First-principles data

Formula  Symmetry  Case  Theory  Remark  Result  measured
HfV$_{2}$SnS$_{8}$  Pm  -  r²SCAN+D3(BJ)  -  lattice constant a 5.752 angstrom; b-axis lattice constant 3.483 angstrom; lattice parameter c 12.06 angstrom; ρ$_{calc}$ 4.505 g/cm^3; average nearest-neighbor distance ⟨d$_{NN}$⟩ 2.412 angstrom; lattice parameter β (conventional cell) 90.39 deg  -
Sr4Bi2Sb  I-42d  -  DFT (r2SCAN)  -  lattice constant a 10.09 angstrom; lattice parameter c 10.15 angstrom  -
cristobalite-type PNO  I2$_{1}$2$_{1}$2$_{1}$  $\mathrm{As_{P}}$, 1 out of 12  hybrid DFT (HSE06)  -  lattice constant a 4.512 angstrom; b-axis lattice constant 4.841 angstrom; lattice parameter c 7.056 angstrom; mean dopant-site bond length (CN = 4) 1.716 angstrom; volumetric strain based on volume per atom 1.424 %  -
Pt$_{2}$Pd$_{2}$Sn  -  slab model of the (100) surface, thickness ≈ 9 Å, indexed as {100} in the underlying tetragonal cell  DFT (PBEsol)  -  lattice constant a 4.042 angstrom; b-axis lattice constant 6.201 angstrom; average nearest-neighbor distance ⟨d$_{NN}$⟩ 2.696 angstrom; thickness between the outermost atoms 8.318 angstrom  -
Ti5Sb3  I4/mcm  -  DFT (r2SCAN)  -  lattice constant a 10.47 angstrom; lattice parameter c 5.447 angstrom; ρ$_{calc}$ 6.719 g/cm^3; average nearest-neighbor distance ⟨d$_{NN}$⟩ 2.757 angstrom; shortest interatomic distance 2.723 angstrom  -
Heusler MgNi2In  Fm-3m  Pb substituting for Mg, 1 in 8  DFT (r2SCAN)  -  lattice constant a 6.154 angstrom; mean dopant-site bond length (CN = 8) 2.660 angstrom; volumetric strain based on volume per atom 1.774 %  -
HfTi5Nb2N8  I4/mmm  -  DFT (PBEsol)  -  lattice constant a 6.073 angstrom; lattice parameter c 8.598 angstrom  -
CrVO4-type PVO$_{4}$  -  -  DFT (r2SCAN)  not the ground state  lattice constant a 5.226 angstrom; b-axis lattice constant 7.791 angstrom; lattice parameter c 6.341 angstrom  a = 5.232, b = 7.774, c = 6.285 Å (diffraction, on the paper's own axes)
ordered Sn$_{0.4375}$Si$_{0.0625}$Ge$_{0.5}$  P1  -  DFT (r2SCAN)  -  lattice constant a 4.282 angstrom; b-axis lattice constant 7.400 angstrom; lattice parameter c 14.65 angstrom  -
AuTlBr$_{4}$  C2/m  -  r²SCAN+rVV10  -  lattice constant a 7.726 angstrom; b-axis lattice constant 12.86 angstrom; lattice parameter c 4.157 angstrom; lattice parameter β (conventional cell) 109.7 deg  -
Ca20PbSb11  Amm2  -  DFT (r2SCAN)  -  lattice constant a 13.96 angstrom; b-axis lattice constant 15.76 angstrom; lattice parameter c 9.079 angstrom  -
In$_{3}$GaAl$_{2}$Sb$_{6}$  P2  $\mathrm{Si_{Al}}$, 1 out of 4  DFT (r2SCAN)  -  lattice constant a 6.372 angstrom; b-axis lattice constant 6.406 angstrom; lattice parameter c 10.01 angstrom; mean dopant-site bond length (CN = 4) 2.666 angstrom; volumetric strain based on volume per atom 0.640 %  -
ordered Rb$_{2}$S$_{0.5}$Se$_{0.5}$  R$\bar{3}$m  -  DFT (r2SCAN)  -  lattice constant a 5.593 angstrom; lattice parameter c 27.40 angstrom  -
ScZrTaO6  P42nm  -  DFT (r2SCAN)  -  lattice constant a 4.799 angstrom; lattice parameter c 9.518 angstrom  -
Mg$_{5}$HfAg$_{4}$  P4/mmm  -  DFT (r2SCAN)  -  lattice constant a 3.176 angstrom; lattice parameter c 18.58 angstrom  -
Cu$_{3}$In  I4/mmm  -  DFT (r2SCAN)  -  lattice constant a 3.842 angstrom; lattice parameter c 14.98 angstrom; ρ$_{calc}$ 9.177 g/cm^3; average nearest-neighbor distance ⟨d$_{NN}$⟩ 2.662 angstrom; shortest interatomic distance 2.655 angstrom  -